According to PBEsol, CuSO4 (space group F-43m) (at 1.5 GPa) has an atomic volume of 19.5 Å³ per atom. In the lab, CuSO4 (Pnma) at ambient pressure shows a volume of 11.36 Å³/atom (diffraction). At the PBE level, cubic ZrN (space group Fm3̄m) (same cell size and shape as InN) shows a density of states N(E) averaged over approximately EF ± 0.2 eV of 0.352 states/eV per atom and an average electron speed at the Fermi level of 9.782 10⁵ m/s. According to MACE-MPA-0 (machine-learned potential), rhombohedral BiLi₃S₃ (space group R3c) (under an applied pressure of 20 GPa) has an atomic volume of 14.2 Å³ per atom. At the PBE level, tetragonal ordered Sc₀.₅Al₀.₅N (space group I4₁/amd) shows an E_form of -1.45 eV/atom. At the PET-OMat-S (machine-learned potential) level, InGaSb2 (space group P3m1) shows a Voigt–Reuss–Hill shear modulus of 20.87 GPa, a Hill-averaged Young's modulus of 53.10 GPa, an elastic tensor component C11 of 68.27 GPa, an elastic tensor component C12 of 27.68 GPa, an elastic tensor component C13 of 19.11 GPa and an elastic tensor component C33 of 80.81 GPa. At the PET-OMat-S (machine-learned potential) level, tetragonal WZrK₂O₆ (space group P4/mmm) (under an applied pressure of 9 GPa) shows an atomic volume of 13.0 Å³ per atom. According to PET-OMat-S (machine-learned potential), TiVO4 (space group Cmmm) (+0.75% biaxial strain in the (100) plane) has an energy relative to the unstrained structure of 2.002 meV per atom and a mean in-plane stress σ∥ (positive = tensile) of 3.995 GPa. According to TPSS, trigonal NbTiHfN₃ (space group P3̄m1) has a density of states N(E) averaged over approximately EF ± 0.4 eV of 0.395 states/eV per atom. At the PBE+U level, NaBiTi2O6 (space group P4/mmm) (remark: doubtful) shows an average electron effective mass of 0.75 m_0. At the PET-OMAD-S+D3(BJ) (machine-learned potential) level, tetragonal VIrSr₂O₆ (space group I4/m) shows an atomic volume of 11.3 Å³ per atom. According to LDA, monoclinic SnReWSe₆ (space group Cm) has a density of states N(E) averaged over approximately EF ± 0.2 eV of 0.341 states/eV per atom. At the rVV10 level, MgGe2HfO5 (space group P3m1) shows a hole effective mass (harmonic mean over directions) of 4.433 m_0. According to GFN1-xTB (tight binding), hexagonal ordered Sn₀.₅Ge₀.₅ (space group P6₃mc) has an atomic volume of 28.3 Å³ per atom. At the WC level, cubic Si₃As₄ (space group I4̄3d) (remark: doubtful) shows a density of states N(E) averaged over approximately EF ± 0.4 eV of 0.289 states/eV per atom. According to PET-MAD-S 1.6 (machine-learned potential), cubic Sn₃N₄ (space group I4̄3d) has an incompressibility of 98 GPa. As measured, Sn3N4 (γ, spinel, Fd-3m) has a bulk modulus of 149 GPa (equation of state). At the LDA level, rhombohedral ZnAu₃Mg₂ (space group R3̄m) shows a density of states N(E) averaged over approximately EF ± 0.2 eV of 0.354 states/eV per atom.